Simulation summary

When Ti (Im-3m) is measured, the volume is 17.68 Å³/atom (298 K, diffraction). Ti (#229) was studied in DFT-LDA, where its cell volume per atom equals 15.9 A^3/atom.
PtIr<sub>7</sub> (#65) (-2.4% biaxial strain in the (010) plane) was studied in DFT (r2SCAN), where its cell volume per atom equals 14.0 A^3/atom.
When TaLaO4 (Cmc21) is measured, the volume is 13.72 Å³/atom (diffraction). Within DFT (PBE), TaLaO<sub>4</sub> (#115) is found to have a cell volume per atom of 12.8 A^3/atom.
Within DFT (PBEsol), NbW<sub>2</sub>TiO<sub>8</sub> (#47) (+2% uniaxial strain along [010]) is found to have a cell volume per atom of 11.2 A^3/atom.
LiNaSe (#216) (-2.25% biaxial strain in the (001) plane) was studied in DFT-LDA, where its cell volume per atom equals 20.4 A^3/atom.
When SiO2 (P6222) is measured, the volume is 13.23 Å³/atom (diffraction). β-quartz SiO<sub>2</sub> was studied in Tersoff (force field), where its cell volume per atom equals 14.3 A^3/atom.
Experimentally, PtSe2 (P-3m1) at ambient pressure has a volume of 20.18 Å³/atom (diffraction). 1T-PtSe<sub>2</sub> (#164) (at 1 GPa) was studied in DFT-LDA, where its cell volume per atom equals 19.1 A^3/atom.
RuRhNiAl (F-43m) was studied in DFT (PBE) (remark: doubtful), where its cell volume per atom equals 13.2 A^3/atom.
In experiments on MoGe2 (Pnma), the volume is 15.65 Å³/atom (diffraction). Within DFT (r2SCAN), MoGe2 (Pnma) is found to have a cell volume per atom of 15.7 A^3/atom.
Within DFT-LDA, HfSnSSe3 (P3m1) (at 3 GPa) is found to have a cell volume per atom of 21.7 A^3/atom.
PbSi<sub>7</sub> (#38) was studied in WC, where its cell volume per atom equals 22.0 A^3/atom.
NaKO (#216) was studied in DFT (r2SCAN), where its cell volume per atom equals 18.1 A^3/atom.
ordered PbS<sub>0.4</sub>Se<sub>0.4</sub>Te<sub>0.2</sub> (#107) (I4mm order with 40% unlike pairs) was studied in DFT (PBEsol), where its cell volume per atom equals 28.8 A^3/atom.
ordered Hf<sub>0.25</sub>Zr<sub>0.75</sub>O<sub>2</sub> (#111) was studied in MACE-MPA-0 (machine-learned potential), where its cell volume per atom equals 11.7 A^3/atom.
Al<sub>2</sub>GaSrAs (#156) was studied in DFT (PBEsol), where its cell volume per atom equals 23.2 A^3/atom.
Experiment gives InN (P63mc) a volume of 15.39 Å³/atom (diffraction). Within DFT-LDA, B1 InN is found to have a cell volume per atom of 12.1 A^3/atom.